MgZrZn in P4/nmm | PBEsol (remark: doubtful) | G$_H$ 38.32 GPa | VRH Poisson's ratio 0.268 | v$_L$ (polycrystal) 4.800 km s⁻¹ | transverse elastic wave velocity in the polycrystal 2.703 km s⁻¹ | Debye temperature from elastic constants 335.0 K
tetragonal CsO$_2$ | r2SCAN | cell length a 4.371 Å | unit-cell parameter c 7.251 Å | crystallographic density D$_x$ 3.954 g cm⁻³ | avg. NN distance r$_{NN}$ 1.879 Å | shortest O–X distance (X in the first shell) 1.342 Å | maximum first-shell O–neighbour separation r$_{max}$ 1.342 Å; vs observed: a = 4.477, c = 7.35 Å (293 K, diffraction), density 3.77 g/cm³ (tetragonal, 298 K)
tetragonal V$_3$Ag$_2$ in I4/mmm | PET-OMat-S (machine-learned potential) | c$_{44}$ 47.29 GPa | VRH Poisson's ratio 0.369 | v$_L$ (polycrystal) 4.582 km s⁻¹ | transverse elastic wave velocity in the polycrystal 2.090 km s⁻¹ | Debye temperature from elastic constants 282.6 K
monoclinic Sr$_3$MoO$_6$ in C2/m | PET-MAD-S 1.6 (machine-learned potential) | volume 14.8 Å³/atom
W2Co3Ag3 in Amm2 | LDA | electronic density of states near the Fermi level (within about 0.2 eV) 1.024 states/eV per atom
TiFe2Si in Fm-3m, on the lattice of TiFe2Ge | LDA | computed E$_{gap}$ 0.25 eV; vs observed: TiFe2Si (full Heusler L2_1, Fm-3m): band gap 0.4 eV (film, 300 K, optical absorption)
monoclinic AgAuS in P2$_1$/m | HSE06+D3 | volume 22.6 Å³/atom
trigonal Ce$_2$CN$_2$O$_2$ in P$\bar{3}$m1 | LDA+U | magnetization M 0.28 μB per atom
orthorhombic FeAg$_3$F$_7$ in Cmmm, under +3.6% shear between [100] and [001] | WC | magnetization M 0.36 μB per atom
tetragonal Ag$_8$Pb in I4/mmm | PBEsol | ΔE$_f$ 0.04 eV per atom
BaCo2Ge in P63/mmc, at 3 GPa | PBEsol+DMFT | largest long-lived d-shell local moment in the paramagnetic state 0.453 μ_B | largest instantaneous d-electron local moment 1.412 μ_B | mass enhancement m*/m 1.718
cubic YSi$_2$ in Fm$\bar{3}$m | HISS | volume 23.6 Å³/atom; vs observed: YSi2 (P6/mmm): volume 17.53 Å³/atom (diffraction)
rhombohedral Ti$_3$TaC$_2$N$_2$ in R$\bar{3}$m | PET-OMAD-S (machine-learned potential) | G$_H$ 168.0 GPa | Hill-averaged Young's modulus 415.1 GPa | c$_{11}$ 472.2 GPa | c$_{12}$ 140.2 GPa | c$_{13}$ 170.2 GPa | c$_{33}$ 448.1 GPa
tetragonal SnPb$_4$SeTe$_4$ in I4/mmm | PBEsol (remark: doubtful: the gap is so narrow that the bands may be inverted) | hole effective mass (harmonic mean over directions) 0.084 mₑ
Ag3BrI2 in Imm2 | PBEsol | ΔE$_f$ -0.36 eV per atom
orthorhombic C$_{13}$H$_6$F$_3$I$_2$N in P2$_1$2$_1$2$_1$, under 4 GPa pressure | r2SCAN+D3(BJ) (remark: doubtful: the cell isn't fully relaxed) | volume 11.3 Å³/atom; vs observed: C13H6F3I2N (P212121) at ambient pressure: volume 13.91 Å³/atom (120 K, diffraction)
Zr2PtNi3Si4 in P-4m2 | HSE06 | ΔE$_f$ -0.93 eV per atom
Mo$_2$Co$_3$Si Laves phase | HSE06 | electronic density of states near the Fermi level (within about 0.4 eV) 0.627 states/eV per atom
tetragonal MgMn$_2$B$_2$ in I4/mmm | HSE06 (remark: doubtful: it relaxed to a cell whose proportions differ from the given one's by over 8%) | electronic density of states near the Fermi level (within about 0.2 eV) 0.412 states/eV per atom | DOS spin polarization near E$_F$ -43.22 % | G$_H$ 58.82 GPa | Hill-averaged Young's modulus 141.7 GPa | c$_{11}$ 146.4 GPa | c$_{12}$ 92.15 GPa
Ruddlesden–Popper Sr$_3$Ru$_2$O$_7$ in I4/mmm, (110)-plane biaxial strain: +1% | PBEsol+DMFT | largest long-lived d-shell local moment in the paramagnetic state 1.195 μ_B | largest instantaneous d-electron local moment 1.838 μ_B | mass enhancement m*/m 2.585
orthorhombic Sr$_2$AuZn$_3$ in Imm2 | WC | electronic density of states near the Fermi level (within about 0.2 eV) 0.620 states/eV per atom
B1 UAs | r2SCAN | electronic density of states near the Fermi level (within about 0.2 eV) 1.584 states/eV per atom | average v$_F$ 1.390 10⁵ m/s | DOS spin polarization near E$_F$ 82.74 % | largest atomic spin magnetic moment 2.596 μ_B | relative energy E$_{rel}$ (reference: Pm$\bar{3}$m structure) -187.4 meV atom⁻¹; vs observed: ordered moment 2.2 μB (NaCl type, for U, low-temperature f1A magnetic phase, neutron diffraction)
monoclinic Li$_2$Cu$_2$CrTe$_4$ in C2/m | HSE06 | electronic density of states near the Fermi level (within about 0.2 eV) 0.231 states/eV per atom | DOS spin polarization near E$_F$ 7.80 % | largest atomic spin magnetic moment 3.436 μ_B
orthorhombic AgCr₂N in Pmmn, No. 59 | PET-OMat-S (machine-learned potential) (remark: not the ground state) | bulk modulus K 101 GPa
Ti2Nb2WRu3 in P4mm | r2SCAN | volume 15.5 Å³/atom
monoclinic Ta$_2$Nb$_4$FeIr in Pm, in the unit cell of Ta$_2$V$_4$FeIr | r2SCAN | computed E$_{gap}$ 0.00 eV
orthorhombic Ag$_3$CuRu$_2$ in Amm2 | LDA | electronic density of states near the Fermi level (within about 0.2 eV) 1.351 states/eV per atom | largest atomic spin magnetic moment 0.006 μ_B
tetragonal U$_2$Ta in I4/mmm | PBEsol | ΔE$_f$ 0.20 eV per atom
trigonal Ca$_2$MnZnO$_2$SeS in P3m1 | MACE-MPA-0 (machine-learned potential) | c$_{44}$ 30.92 GPa | VRH Poisson's ratio 0.300 | v$_L$ (polycrystal) 5.236 km s⁻¹ | transverse elastic wave velocity in the polycrystal 2.800 km s⁻¹ | Debye temperature from elastic constants 348.7 K
rhombohedral WPb$_3$S$_4$Se$_4$ in R3m | r2SCAN | crystallographic density D$_x$ 5.538 g cm⁻³ | avg. NN distance r$_{NN}$ 2.485 Å | cell length a 7.823 Å | unit-cell parameter c 21.21 Å | average distance from the Pb site to its 6 nearest neighbors 3.049 Å
rhombohedral MoAgCl$_6$ in R$\bar{3}$ | PBEsol | lowest q = 0 optical phonon frequency ν$_{opt}$ (minus sign if imaginary) 58.59 cm^-1
Sn$_2$SeTe, free-standing 2D crystal, isotropic in-plane strain of +1.2% | r2SCAN-L | E$_{strain}$ 2.048 meV atom⁻¹ | avg. in-plane σ$_{2D}$ (tension > 0) 1.001 N/m